Calculated properties

1. herzenbergite (SnS): r²SCAN lattice constant a 11.34 Å, lattice constant b 3.955 Å, lattice constant c 4.550 Å, density 4.908 g/cm³, mean distance to the nearest neighbour 2.638 Å, shortest distance from Sn to its first shell of neighbours 2.638 Å [experiment: a = 4.329 Å (orthorhombic, a, setting, XRD, on the paper's own axes), density 5.27 g/cm³]
2. HfRhNiCu (space group Pmmm, No. 47), biaxially strained by -1.6% in the (001) plane: r²SCAN lattice constant a 3.539 Å, lattice constant b 3.824 Å, lattice constant c 4.018 Å, density 12.33 g/cm³, mean distance to the nearest neighbour 2.605 Å, shortest distance from Cu to its first shell of neighbours 2.605 Å
3. CsK₃AuCl₃ (space group Pm-3m, No. 221), biaxially strained by -3% in the (111) plane: r²SCAN lattice constant a 6.575 Å, density 3.243 g/cm³, mean distance to the nearest neighbour 3.287 Å, shortest distance from Cl to its first shell of neighbours 3.287 Å, longest distance from Cl to its first shell of neighbours 3.287 Å, strain normal to the (111) plane 3.418 %
4. Ti₂Ru₃Sb₂ (space group R3m, No. 160): HSE lattice constant a 4.351 Å, lattice constant c 21.14 Å, density 9.235 g/cm³, mean distance to the nearest neighbour 2.626 Å
5. Co3Ni (space group Pm-3m): r²SCAN lattice constant a 3.498 Å, density 9.138 g/cm³, mean distance to the nearest neighbour 2.473 Å, mean distance from Co to its 12 nearest neighbours 2.473 Å
6. SnSe (space group P3m1, No. 156): r2SCAN+rVV10 lattice constant a 3.921 Å, lattice constant c 4.585 Å, density 5.378 g/cm³, mean distance to the nearest neighbour 2.744 Å, shortest distance from Sn to its first shell of neighbours 2.744 Å, longest distance from Sn to its first shell of neighbours 2.744 Å [experiment: SnSe (orthorhombic, Pnma): density 6.18 g/cm³]
7. Al4PAs2Sb (space group R3m), at 3 GPa: r²SCAN lattice constant a 4.011 Å, lattice constant c 39.45 Å, density 3.720 g/cm³, mean distance to the nearest neighbour 2.421 Å, shortest distance from As to its first shell of neighbours 2.423 Å, longest distance from As to its first shell of neighbours 2.447 Å
8. Ni₂Al (space group I4/mcm, No. 140), at 8 gigapascals: r²SCAN lattice constant a 5.282 Å, lattice constant c 4.896 Å, density 7.021 g/cm³, mean distance to the nearest neighbour 2.311 Å, mean distance from the Al site to its 10 nearest neighbours 2.367 Å
9. Sr₆ZrO₈ (space group Fm-3m, No. 225), under uniaxial strain of +4.5% in the [111] direction: r²SCAN lattice constant a 10.23 Å, density 4.624 g/cm³, mean distance to the nearest neighbour 2.362 Å, shortest distance from Sr to its first shell of neighbours 2.541 Å, longest distance from Sr to its first shell of neighbours 2.620 Å, mean transverse strain -0.973 %
10. GaAl4N5 (space group I-4), at 10 GPa: r²SCAN lattice constant a 6.845 Å, lattice constant c 4.332 Å, density 4.052 g/cm³, mean distance to the nearest neighbour 1.868 Å, shortest distance from N to its first shell of neighbours 1.860 Å, longest distance from N to its first shell of neighbours 1.928 Å
11. Zr₄InGeN₂ (space group P-6m2, No. 187): r²SCAN lattice constant a 3.298 Å, lattice constant c 14.16 Å, density 7.225 g/cm³, mean distance to the nearest neighbour 2.451 Å
12. ZrTiSe3Te (space group P3m1): r2SCAN+rVV10 lattice constant a 3.729 Å, lattice constant c 12.60 Å, density 5.512 g/cm³, mean distance to the nearest neighbour 2.655 Å
13. KAg₂SbSe₄ (space group I-42m, No. 121): GGA-PBEsol lattice constant a 7.012 Å, lattice constant c 9.150 Å, density 5.112 g/cm³, mean distance to the nearest neighbour 2.641 Å
14. ordered Ge₀.₂₅Si₀.₇₅O₂ (space group P-4, No. 81): HSE lattice constant a 5.001 Å, lattice constant c 7.426 Å, density 2.547 g/cm³, mean distance to the nearest neighbour 1.624 Å
15. BeTe (space group F-43m, No. 216): r²SCAN lattice constant a 5.657 Å, density 5.012 g/cm³, mean distance to the nearest neighbour 2.450 Å, mean distance from Te to its 4 nearest neighbours 2.450 Å [experiment: a = 5.626 Å (sphalerite, 298 K), density 5.09 g/cm³ (zincblende, calculated (X-ray) density)]
16. SnSi₄C (space group Imm2, No. 44), at 4 gigapascals: r²SCAN lattice constant a 3.610 Å, lattice constant b 3.742 Å, lattice constant c 15.87 Å, density 3.764 g/cm³, mean distance to the nearest neighbour 2.192 Å, shortest distance from Sn to its first shell of neighbours 2.234 Å